First-principles data

[r2SCAN+rVV10] SeBr2 (selenium dibromide) (Pbcn): formation enthalpy = -0.07 eV per atom
[HSE] PbTiO3 (PTO) (Amm2): theoretical band gap E_g = 3.20 eV
[DD-RSH-CAM with spin-orbit coupling] NaSbSe2 (Cc): theoretical difference between the lowest direct and fundamental band gaps (E_dir − E_g) in DD-RSH-CAM = 0.10 eV
[r²SCAN] La3P2I (P-3m1): ρ(300 K) = 45.6 μΩ-cm
[r2SCAN+D3] (HF)3(NF3) (P1): volume = 11.7 Å³/atom
[r²SCAN] Li7Ba3Au2 (P-3m1): volumetric mass density = 3.98 g/cc, energy relative to competing phases = 19 meV per atom, cohesive energy = 2.26 eV per atom, N(E_F) = 0.70 per eV per atom
[r²SCAN] Cs2LiAsO4 (Cmc21): volume = 18.8 Å³/atom [measured: volume = 18.69 Å³/atom (diffraction)]
[GGA-PBEsol] ScZrN2 (P4/mmm): volumetric mass density = 5.96 g/cc, N(E_F) = 0.22 per eV per atom
[GGA-PBEsol] IrCuGaAl (Cmme): ρ(300 K) = 20.8 μΩ-cm
[r2SCAN+rVV10] BiGaSe3 (Cm): lowest zone-centre optical mode frequency = 15 cm⁻¹, max. Gamma-point phonon frequency (incl. LO/TO splitting) = 289 cm⁻¹, mean wavenumber of the polar vibrational modes = 97 cm⁻¹
[r²SCAN] BaW3P3 (P63/m): volume = 21.7 Å³/atom
[r2SCAN+rVV10] ZnTe (zinc telluride) (P6422): lowest zone-centre optical mode frequency = 51 cm⁻¹, max. Gamma-point phonon frequency (incl. LO/TO splitting) = 206 cm⁻¹, mean wavenumber of the polar vibrational modes = 114 cm⁻¹